DFT results

MgBeTi2V2O8 (space group #20)
functional: r2SCANh
computed direct band gap: 2.02 eV
crystal density: 4.37 g/cm3

MgZnS2 (space group Pmc21)
functional: HSE06
computed direct band gap: 3.83 eV
crystal density: 2.99 g/cm3
E_hull (compound itself excluded from the hull): 17 meV per atom

Mg2WBe3C4 (space group #164)
functional: HSE06
computed direct band gap: 1.76 eV
computed band gap with SOC: 1.39 eV
crystal density: 5.13 g/cm3
E_hull (compound itself excluded from the hull): 208 meV per atom

ZnCN2 (space group #131)
functional: r2SCAN+rVV10
computed direct band gap: 3.11 eV

B2O3 (space group #9)
functional: HSE06
computed direct band gap: 9.84 eV
crystal density: 3.23 g/cm3
E_hull (compound itself excluded from the hull): 96 meV per atom
experiment: B2O3 (amorphous): density = 1.81 g/cm³ (quenched glass)

Na16In4SiTe12 (space group #197)
functional: HSE06
computed direct band gap: 2.02 eV
crystal density: 3.95 g/cm3
E_hull (compound itself excluded from the hull): 50 meV per atom

CuScO2 (space group P2/c)
functional: HSE06
computed direct band gap: 2.97 eV
crystal density: 4.75 g/cm3
E_hull (compound itself excluded from the hull): 64 meV per atom
experiment: CuScO2 (3-layer polytype, R-3m): optical gap = 3.88 eV (powder, UV-vis absorption spectra)

SeO2 (space group #19)
functional: HSE06
computed direct band gap: 4.53 eV
computed band gap with SOC: 4.28 eV

Rb6MnInO6 (space group P21)
functional: r2SCANh
computed direct band gap: 2.21 eV
computed band gap with SOC: 2.20 eV
crystal density: 4.36 g/cm3
E_hull (compound itself excluded from the hull): 16 meV per atom

β-Ca2SiO4 (space group #14)
functional: HSE06
computed direct band gap: 6.65 eV

Cs3CdGaO4 (space group #19)
functional: HSE06
computed direct band gap: 3.56 eV
crystal density: 5.21 g/cm3
E_hull (compound itself excluded from the hull): -30 meV per atom

AlCl3 (space group #214)
functional: HSE06
computed direct band gap: 6.58 eV

Hf3(CN2)F10 (space group #12)
functional: r2SCANh
computed direct band gap: 4.78 eV
computed band gap with SOC: 4.75 eV
crystal density: 4.61 g/cm3
E_hull (compound itself excluded from the hull): 51 meV per atom

Cd4SnGe2SiAs8 (space group P1)
functional: HSE06
computed direct band gap: 0.69 eV

BaLaAlSiO6 (space group F-43m)
functional: HSE06
computed direct band gap: 5.72 eV

GaCr5Se8 (space group C2/m)
functional: HSE06
computed direct band gap: 0.95 eV
computed band gap with SOC: 0.82 eV

ordered In0.8Ga0.2N (space group #82)
functional: r2SCAN
computed direct band gap: 0.20 eV
experiment: In0.8Ga0.2N (alloy, P63mc): band gap = 0.98 eV (film, 10 K, photoluminescence)

delafossite AgAlO2 (space group #166)
functional: HSE06
computed direct band gap: 4.16 eV
computed band gap with SOC: 2.83 eV
crystal density: 6.28 g/cm3
E_hull (compound itself excluded from the hull): -32 meV per atom
experiment: band gap = 3.2 eV (3-layer polytype, powder, diffuse reflectance)

Bi2ZnO4 (space group P42/mbc)
functional: r2SCANh
computed direct band gap: 3.48 eV
computed band gap with SOC: 3.41 eV
crystal density: 8.08 g/cm3
E_hull (compound itself excluded from the hull): 43 meV per atom

Tl2PtSe2 (space group #55)
functional: HSE06
computed direct band gap: 1.23 eV

LaY3O6 (space group #206)
functional: r2SCAN
computed direct band gap: 4.58 eV

Ag2ZnGeS4 (space group #111)
functional: HSE06
computed direct band gap: 1.73 eV
experiment: Ag2ZnGeS4 (tetragonal, I-42m): band gap = 2.5 eV

CsCuPTe2Se (space group #14)
functional: HSE06
computed direct band gap: 1.89 eV
computed band gap with SOC: 1.57 eV

BaLa2CoS5 (space group I4/mcm)
functional: HSE06
computed direct band gap: 2.50 eV
computed band gap with SOC: 2.44 eV

HgTe (space group #58)
functional: r2SCAN+rVV10
computed direct band gap: 0.63 eV
experiment: HgTe (F-43m): band gap = 0.0 eV (300 K)

Th3P4-type Th3Sb4
functional: HSE06
computed direct band gap: 0.62 eV
crystal density: 9.44 g/cm3
E_hull (compound itself excluded from the hull): -100 meV per atom

Al2SiO5 (space group #36)
functional: HSE06
computed direct band gap: 6.13 eV
experiment: Al2SiO5 (Pnma): band gap = 9.1 eV (single crystal, XPS valence edge plus core-level electron energy loss onset)

Si2ON2 (space group #60)
functional: HSE06
computed direct band gap: 6.70 eV

Mg2Pd3O8 (space group #12)
functional: HSE06
computed direct band gap: 2.87 eV

CsTl3Br4 (space group #221)
functional: HSE06
computed direct band gap: 2.98 eV

TlGa2I3 (space group #11)
functional: HSE06
computed direct band gap: 2.24 eV

AgGa2Si2AsP4 (space group #5)
functional: HSE06
computed direct band gap: 1.98 eV
computed band gap with SOC: 1.71 eV